Task: estimate the r2SCAN+rVV10 result for orthorhombic Sr2MnAs2 (Cmc2_1, #36).
Answer: Wulff-shape surface energy Σγ_hkl A_hkl/ΣA_hkl 0.906 J/m²

Task: estimate the r2SCAN result for the (010) surface of orthorhombic Ta3SiTe6 (Pnma, #62).
Answer: non-dissociative H2O adsorption energy with the r2SCAN functional -0.10 eV

Q: What does the study of a defect (r2SCAN, against HSE06's band edges) give for a Cl_i center in cubic MgCd3O4 (P-43m, #215)?
A: The mid-gap defect formation energy in the most favourable chemical-potential limit is 2.98 eV and the interstitial formation energy at mid-gap (elemental reference) is 1.61 eV.

Task: estimate the the Bethe-Salpeter equation (on r2SCAN's bands) result for ferroelectric LiTaO3 (R3c, #161).
Answer: BSE binding energy of the lowest singlet exciton 0.713 eV, splitting between the lowest singlet and the lowest bright exciton 182 meV, offset above S_1 of the lowest singlet exciton that is not optically dark 0.000 meV, total oscillator strength of the first bright excitonic transition 1.35 per nm³, oscillator strength of the first bright exciton along its strongest polarization direction 2.0 per nm³ and singlet–triplet exchange splitting of the lowest exciton 166.9 meV

Task: estimate the the study of doping limits (r2SCAN+rVV10, against HSE06's band edges) result for rhombohedral CdCN2 (R-3m, #166).
Answer: E_C − E_F at the n-type doping limit 0.96 eV and p-type doping limit above the VBM 0.35 eV

Task: estimate the r2SCAN result for the (310) surface of Nb.
Answer: surface formation energy 2.42 J/m²
In experiments on Nb (Im-3m), the mean surface energy is 2.1 J/m² (high temperature, printed temperature unit doubtful).

Task: estimate the r2SCAN result for tetragonal TiAu2 (I4/mmm, #139) (NSP calculation).
Answer: density ρ 14.55 g/cm3, E_coh per atom 4.31 eV atom⁻¹ and DOS(E_F) 0.708 per eV per atom

Task: estimate the DD-r2SCANH with spin-orbit coupling result for monoclinic SrCa4O5 (C2/m, #12).
Answer: computed band-gap energy 6.55 eV

Q: What does HSE06 give for a V_O (q = 0) center in orthorhombic perovskite LaInO3 (at the O-rich extreme)?
A: The E_f is 4.71 eV.

Task: estimate the r2SCAN result for orthorhombic Tm2Cu2Pb (Cmmm, #65).
Answer: bulk modulus B_0 78 GPa

Q: What does PBEsol give for monoclinic Pd48BP15 (Cm, #8)?
A: The magnetic moment per atom is 0.00 μB/atom.

Task: estimate the r2SCAN+rVV10 result for hexagonal HgIn3 (P6_3/mmc, #194).
Answer: formation energy from the elements 0.02 eV atom⁻¹

Q: What does HSE06 give for half-Heusler ScPdSb (F-43m, #216)?
A: The computed band-gap energy is 0.47 eV.
Measurements on ScPdSb (F-43m) find a band gap of 0.23 eV.

Q: What does r2SCAN give for sodalite-type Sr4Al6O12S?
A: The V/N is 17.3 A^3/atom.

Task: estimate the r2SCAN+rVV10 result for rhombohedral InGa4Sb5 (R3m, #160).
Answer: V/N 29.7 A^3/atom

Task: estimate the r2SCAN result for orthorhombic SrDyCuSe3 (Pnma, #62).
Answer: formation energy from the elements -1.80 eV atom⁻¹